According to DFT-HSE06, ordered Hf0.25Ti0.75 (P4/mmm) has a calculated energy band gap of 0.00 eV. According to AM05, Ba3Sc2ZrS5O4 (P1) has a calculated energy band gap of 1.75 eV. Experiment gives unstrained GaP0.5As0.5 (alloy, F-43m) a band gap of 2.0 eV (300 K). At the TASK level, CuPt-ordered GaP0.5As0.5 ((0001)-plane biaxial strain: +0.5%) shows a calculated energy band gap of 2.03 eV. According to MACE-MPA-0 (machine-learned potential), MgZn5S3Se3 (P3m1) has a heat of formation of -0.85 eV/atom. According to DFT-HSE06, Sc2YGaN4 (C2/m) (on the lattice of Sc2InGaN4) has a calculated smallest direct gap of 2.193 eV. At the DFT-HSE06 level, W2ZnSe4 (Fd-3m) (remark: without LO-TO splitting) shows an ω_max(Γ) of 273 cm-1. At the DFT-r2SCAN level, ZnCd2STe2 (P3m1) (remark: without LO-TO splitting) shows an ω_max(Γ) of 274 cm-1. At the DFT-r2SCAN level, Lu2RuNi3 (R-3m) ((10-10)-plane biaxial strain: -2.4%) shows a lowest zone-centre optic mode frequency (negative when imaginary) of 104.1 cm-1. At the DFT-PBEsol level, Ag2Zn2TeO6 (C2/m) (at 4 GPa) shows a V/N of 13.1 Å3/atom. At the SevenNet-l3i5 (machine-learned potential) level, KRbAuBr3F (Pm) (remark: without LO-TO splitting) shows an ω_max(Γ) of 221 cm-1. At the DFT (LDA) level, MgPtSi (P4/nmm) shows a DOS near EF (about ±0.2 eV) of 0.525 states/eV per atom. According to DFT-PBEsol, In2GaBP3Sb (Amm2) (remark: doubtful: the gap is so narrow that the bands may be inverted) has a hole eff. mass (directional harmonic avg.) of 0.126 mₑ. According to OFR2, Sr4Rh4PbSi3 (I4mm) has a calculated energy band gap of 0.00 eV. At the SCAN+rVV10 level, BaAgBiSe3 (P21/m) (remark: doubtful: it includes the strain energy of another functional's geometry) shows a heat of formation of -0.95 eV/atom. According to optB88-vdW, Au2ZnSnS4 (I-42m) has a V/N of 23.2 Å3/atom. According to DFT-r2SCAN, MgScCuPt (P4mm) has a ρab (phonon-limited, 300 K) of 14.92 μΩ cm, a phonon-induced electrical resistivity in the c direction at 300 K of 14.06 μΩ cm, an electron-phonon coupling constant λ of 0.425 and an electron mean free path (EMFP) at 300 K of 7.001 nm. According to DFT-HSE06, Fr2BaSrF6 (Fm-3m) (+2% biaxial strain in the (111) plane, other dimensions held) has a calculated smallest direct gap of 7.347 eV, an elastic strain energy of 4.727 meV per atom and an average in-plane stress (tensile positive) of 1.502 GPa. According to DFT-r2SCAN, MnCo4Ga3 (R-3m) ((0001)-plane biaxial strain: -3.6%) has a unit cell dimension a of 3.889 angstrom, a c of 20.33 angstrom, a ρ of 9.350 g/cm^3, a mean nearest-neighbour distance of 2.386 angstrom, a shortest bond length from Mn to its first coordination sphere of 2.406 angstrom and a d_max from Mn to its first coordination shell of 2.550 angstrom. According to DFT-PBEsol, ZrIrSb (F-43m) (-1.2% biaxial strain in the (001) plane) has a V/N of 20.5 Å3/atom. At the r2SCAN0 level, Na2SiSeO6 (R3) shows a V/N of 10.2 Å3/atom. According to DFT-r2SCAN, HgZn2CdSSe3 (Cm) (-1.5% biaxial strain in the (001) plane) has an elastic strain energy of 2.682 meV per atom and an average in-plane stress (tensile positive) of -1.163 GPa. At the DFT-r2SCAN level, B3P2Sb (P3m1) (remark: without LO-TO splitting) shows an ω_max(Γ) of 801 cm-1. According to BLYP, CdPdAu6 (I4/mmm) has a calculated energy band gap of 0.00 eV. According to r2SCAN+D3(BJ), GaVO4 (Cmcm) has a lowest zone-centre optic mode frequency (negative when imaginary) of 157.7 cm-1, an orientationally averaged electronic relative permittivity εr,∞ of 4.155 and an orientationally averaged refractive index in the long-wavelength limit of 2.038. According to PET-OMat-S (machine-learned potential), SrRhZn (P-6m2) (remark: without LO-TO splitting) has an ω_max(Γ) of 222 cm-1. According to DFT-PBEsol, Cs2CoS2F (P-3m1) has a hole eff. mass (directional harmonic avg.) of 2.350 mₑ, a modulus of rigidity (Hill average) of 31.58 GPa, an aggregate Young's modulus Y (VRH) of 80.08 GPa, a C11 of 106.7 GPa and a C12 of 33.55 GPa. At the DFT-HSE06 level, Cs2NaCdF6 (Fm-3m) ((001)-plane biaxial strain: +3.6%) shows a DOS near EF (about ±0.2 eV) of 0.530 states/eV per atom, an elastic strain energy of 2.681 meV per atom and an average in-plane stress (tensile positive) of 1.619 GPa. According to DFT-PBEsol, Ti2RuMoN2 (Imm2) has a DOS near EF (about ±0.2 eV) of 0.385 states/eV per atom, a modulus of rigidity (Hill average) of 126.3 GPa, an aggregate Young's modulus Y (VRH) of 326.0 GPa, a Drude ħω_p (rms average over x, y and z) of 3.077 eV, an orientationally averaged ρλ figure of merit of 18.83 10⁻¹⁶ Ω m² and a Poisson's ratio (Voigt–Reuss–Hill average) of 0.291. According to HISS, HgCd3S3Se (R3m) has a calculated smallest direct gap of 1.577 eV. According to DFT-r2SCAN, La2NiGa (R3m) has a ρλ figure of merit for basal-plane transport of 16.20 10⁻¹⁶ Ω m² and a c-axis resistivity–mean free path product of 15.66 10⁻¹⁶ Ω m². According to BEEF-vdW, La6Te4SO (C2/m) has a calculated energy band gap of 0.00 eV. At the DFT-PBEsol level, LuMn2O6 (P-31m) shows a V/N of 10.7 Å3/atom.